Simulation summary

r²SCAN run on Ti₃Ta₃Pt₂ (R32, no. 155) finished: unscreened plasma energy of free electrons = 3.50 eV, lowest plasmon = 16.49 eV, plasmonic quality −ε1/ε2 at 633 nm = 0.20, sunlight absorbed by an opaque piece = 35 %, daylight through a 10 nm film = 12 %, width of hyperbolic range = 0.00 eV
r²SCAN run on BaAl2Sn2 (P4/nmm) finished: mean interband ε2 from 800 to 2500 nm = 20
r²SCAN run on BaSiF₆ (R3̄m, no. 166) finished: volume = 13 Å³/atom; vs experiment: volume = 13.08 Å³/atom (diffraction)
r²SCAN run on La₂Rh₃ZnAs₄ (P4̄m2, no. 115) finished: unscreened plasma energy of free electrons = 3.91 eV, least unscreened plasma energy over polarisations = 2.74 eV, lowest plasmon = 16.22 eV, sunlight absorbed by an opaque piece = 49 %, daylight through a 10 nm film = 32 %, width of hyperbolic range = 0.00 eV
r²SCAN+rVV10 run on linarite (PbCu(SO₄)(OH)₂) finished: elastic constant (C46) = 0.0 GPa
r²SCAN run on FeRuAlSi (F4̄3m, no. 216) finished: plasma frequency = 4.83 eV, rms Fermi velocity = 4.14 ×10⁵ m/s, resistivity times mean free path = 10.5 ×10⁻¹⁶ Ω m²
r²SCAN run on La8PtGe5 (I-4) finished: resistivity times mean free path along worst axis = 354 ×10⁻¹⁶ Ω m²
r²SCAN run on Ag₂MgGaS₄ (I4̄, no. 82) finished: shear modulus = 12.2 GPa, Young's modulus = 34.4 GPa, Poisson ratio = 0.41, density = 4.09 g/cm³, hydrostatic bulk modulus = 62.5 GPa, universal anisotropy index = 1.7
r²SCAN shifted to the HSE06 gap run on KVTeO₅ (P2₁/c, no. 14) finished: refractive index at long wavelengths = 1.97, electronic permittivity = 3.87, refractive index at 589 nm = 2.02, birefringence at long wavelengths = 0.111, birefringence at 589 nm = 0.116, Abbe number = 25
r²SCAN+rVV10 run on InTeSe (P2₁/c, no. 14) finished: electrons per atom (filled shells, In 5s) = 1.1, band centre from the valence band top (filled shells, In 5s) = -6.01 eV, electrons per atom (filled shells, In 5p) = 1.6, electrons per atom (filled shells, Te 5s) = 1.8, band centre from the valence band top (filled shells, Te 5s) = -10.67 eV, electrons per atom (filled shells, Te 5p) = 4.3
HSE run on Pb₂ScInBr₈ (P2/m, no. 10) finished: theoretical band gap = 2.2 eV
r²SCAN+rVV10 run on Ba₃O₂At₂ (C2/m, no. 12) finished: electron density of states mass = 0.75 m_e, effective density of conduction states at 300 K = 1.6e+19 per cm³, distance to the next conduction band = 0.82 eV, hole mass = 5.8 m_e, hole density of states mass = 11 m_e, effective density of valence states at 300 K = 9.5e+20 per cm³
r²SCAN run on Zr5O2N5 (C2/m) finished: elastic constant (C46) = 1.8 GPa
r²SCAN run on ZrCuGaAl (Pmmm, no. 47) finished: bulk modulus = 121 GPa
r²SCAN shifted to the HSE06 gap run on SrCa₃Cu₂O₆ (Cm, no. 8) finished: refractive index at long wavelengths = 2.11, electronic permittivity = 4.46, refractive index at 589 nm = 2.24, birefringence at long wavelengths = 0.601, birefringence at 589 nm = 0.833, onset of direct absorption at 1 per μm = 3.47 eV
r²SCAN run on TaMoIr₂ (I4/mmm, no. 139) finished: resistivity times mean free path along worst axis = 9.72 ×10⁻¹⁶ Ω m²
r²SCAN run on Ba3Au2Ga4 (C2/m) finished: elastic constant (C11) = 65.1 GPa, elastic constant (C12) = 32.7 GPa, elastic constant (C13) = 36.1 GPa, elastic constant (C22) = 80.1 GPa, elastic constant (C23) = 33.8 GPa, elastic constant (C33) = 66.1 GPa
r²SCAN run on Pd₅Se (C2/m, no. 12) (remark: metallic, and in good metals electrons carry most of the heat) finished: bulk over shear modulus = 4.27, longitudinal sound speed = 4.33 km/s, transverse sound speed = 1.83 km/s, mean sound speed = 2.07 km/s, Debye temperature = 248 K, minimum lattice thermal conductivity = 0.72 W/(m K)
r²SCAN run on TiCrAl₆ (P4/mmm, no. 123) finished: elastic constant (C11) = 204 GPa, elastic constant (C12) = 62.1 GPa, elastic constant (C13) = 65.7 GPa, elastic constant (C33) = 196 GPa, elastic constant (C44) = 88.9 GPa, elastic constant (C66) = 88.1 GPa
r²SCAN run on AuS (C2/c) finished: colour CIELAB (L*) = 72, colour CIELAB (a*) = 2, colour CIELAB (b*) = 3, colour CIELAB (C*) = 3
r²SCAN run on Sr₂TeO₅ (Cmcm, no. 63) finished: nearest neighbours (Te–O) = 1.88 Å, nearest neighbours (Sr–O) = 2.38 Å
r²SCAN run on SnTaO3 (C2), 119Sn Mössbauer spectrum finished: mean isomer shift against CaSnO3 or SnO2 = 2.45 mm/s
r²SCAN run on NbB₃ (C2/c, no. 15) finished: density = 6.02 g/cm³
r²SCAN run on La2Pd4InAl (P-3m1) finished: unscreened plasma energy of free electrons = 4.74 eV, least unscreened plasma energy over polarisations = 3.30 eV, lowest plasmon = 11.75 eV, plasmonic quality −ε1/ε2 at 633 nm = 0.43, sunlight absorbed by an opaque piece = 40 %, daylight through a 10 nm film = 48 %